CdHgO2 in I-42d by DFT-HSE06 -> average volume per atom 17.0 Å3/atom [experiment: CdHgO2 (C2/m): volume 15.04 Å³/atom (diffraction)]
CaF2 in Pnnm by DFT-PBEsol -> K0 68 GPa [experiment: CaF2 (cubic, Fm-3m): bulk modulus 88 GPa (polycrystal, 293 K)]
monoclinic NiAl2S4 in No. 12 by rVV10 -> direction-averaged hole mass mh (harmonic mean) 1.062 m_e, arithmetic mean of the Voigt and Reuss shear moduli 23.99 GPa, VRH Young's modulus 61.26 GPa, highest Γ-point phonon frequency of the simulation cell 545.0 cm⁻¹, largest atomic spin magnetic moment 1.256 μB, Poisson's ratio (Voigt–Reuss–Hill average) 0.277
Au2ZnSiS2Te2 in C2 by DFT-r2SCAN -> effective mass of electrons 0.25 m_e